Calculated properties

ordered In0.4Ga0.6P0.8As0.2 (Imm2), +1.6% biaxial strain in the (010) plane; DFT (PBE); cell volume per atom: 24.1 A^3/atom
Li2PbSi (P63/mmc), at 2 GPa; DFT (PBEsol); dilatation ΔV/V: -5.653 %
tungsten mononitride (WN) (Fm-3m); DFT (PBE) (remark: doubtful: it includes the strain energy of another functional's geometry); energy relative to wurtzite: 403.3 meV atom⁻¹
Y2Al3BN6 (Cm), at 4.5 GPa; HSEsol; computed minimum vertical band gap: 3.342 eV
TaWMo2P4 (Pmm2), +0.8% biaxial strain in the (001) plane; DFT (PBE); computed bandgap energy: 0.00 eV
SmLa2Ni2Sb7 (Cmmm); DFT (PBE); a: 4.951 angstrom; unit cell dimension b: 27.30 angstrom; unit-cell parameter c: 4.538 angstrom
La2MnAlO6 (P4/mmm); r2SCAN meta-GGA (remark: doubtful); DOS near E_F (about ±0.2 eV): 0.074 states/eV per atom; spin polarisation in the vicinity of the Fermi level: 98.21 %
Sc3BPb (Pm-3m); DFT-LDA; cell volume per atom: 19.1 A^3/atom [measured: volume = 19.75 Å³/atom (diffraction)]
Zr3GeO8 (Cmmm); rigid-ion Morse (force field); isotropic shear modulus μ (Hill approximation): 126.6 GPa; Hill-averaged Young's modulus: 327.7 GPa; isotropic Poisson ratio (VRH): 0.294; longitudinal sound velocity v_l (polycrystalline): 8.872 km s⁻¹; transverse wave speed c_T in a polycrystalline solid: 4.791 km s⁻¹; Debye temperature (elastic): 697.4 K
NaLiTaNbO6 (C2), -2% biaxial strain in the (100) plane; SevenNet-l3i5 (machine-learned potential); cell volume per atom: 13.1 A^3/atom
B2 NiMn; DFT (PBEsol); cell volume per atom: 11.9 A^3/atom [measured: volume = 13.23 Å³/atom (diffraction)]
VWS4 (P-6m2); LDA (VWN); computed bandgap energy: 0.00 eV
3C-silicon carbide; DFT (PBE); longitudinal sound velocity v_l (polycrystalline): 12.06 km s⁻¹; transverse wave speed c_T in a polycrystalline solid: 7.668 km s⁻¹; Debye temperature (elastic): 1147 K [measured: longitudinal speed of sound = 11.2 km/s (cubic), Debye temperature = 1200 K (3C, 300 K); SiC (phase not stated): transverse speed of sound = 7750 m/s (ceramic, ultrasonic pulse-echo)]
CdSnSiGeO7 (P1), -2.4% uniaxial strain along [010]; DFT (PBEsol); energy relative to the unstrained structure: 2.829 meV atom⁻¹; uniaxial stress (tension positive): -2.829 GPa
FeCo2Pt (C2/m); PET-OMat-S (machine-learned potential); formation energy: 0.05 eV/atom
FeIrNi (Imm2); BLYP (remark: not the ground state; doubtful); DOS near E_F (about ±0.2 eV): 1.413 states/eV per atom; average v_F: 2.561 10⁵ m/s
Al2SeS (P-6m2); PBE+D3(BJ); average electron effective mass: 0.50 m0
B2 nickel monoaluminide (Pm-3m), on the lattice of IrAl; DFT (PBEsol); elastic stiffness coefficient c44: 81.32 GPa; maximum spin magnetic moment on a single atom: 0.000 μ_B; isotropic Poisson ratio (VRH): 0.263; longitudinal sound velocity v_l (polycrystalline): 5.526 km s⁻¹; transverse wave speed c_T in a polycrystalline solid: 3.133 km s⁻¹; Debye temperature (elastic): 437.0 K [measured: NiAl (Pm-3m): Poisson's ratio = 0.31 (single crystal, aggregate average of measured single-crystal constants); unstrained NiAl (Pm-3m): C44 = 112.1 GPa (single crystal)]
BiNbSe2Te2 (P-6m2); DFT (PBEsol) (remark: doubtful: it includes the strain energy of another functional's geometry); formation energy: -0.33 eV/atom
cubic SRO (Pm-3m); DFT (PBEsol); bulk modulus B_0: 173 GPa [measured: SrRuO3 (orthorhombic perovskite, Pnma): bulk modulus = 192 GPa (powder, 300 K, high-pressure XRD equation of state)]
ordered GaSe0.75S0.25 (P3m1), +2% biaxial strain in the (0001) plane, other dimensions held; PBE+D3(BJ); hole effective mass (harmonic mean over directions): 0.225 m0; energy relative to the unstrained structure: 6.358 meV atom⁻¹; mean in-plane stress (negative in compression): 2.248 GPa
Ca3ZnO4 (Pm-3m); DFT (PBEsol); isotropic shear modulus μ (Hill approximation): 79.59 GPa; Hill-averaged Young's modulus: 197.0 GPa; elastic stiffness coefficient c11: 239.5 GPa; elastic stiffness coefficient c12: 67.68 GPa; elastic stiffness coefficient c44: 75.63 GPa
carbon (C), 2D sheet, -0.5% biaxial strain in its plane; DFT-LDA; energy relative to the unstrained structure: 1.763 meV atom⁻¹; average in-plane stress (tensile positive): -2.205 N/m
KZnCoF6 (C2/m); r2SCAN meta-GGA; net magnetic moment μ: 0.00 Bohr magnetons per atom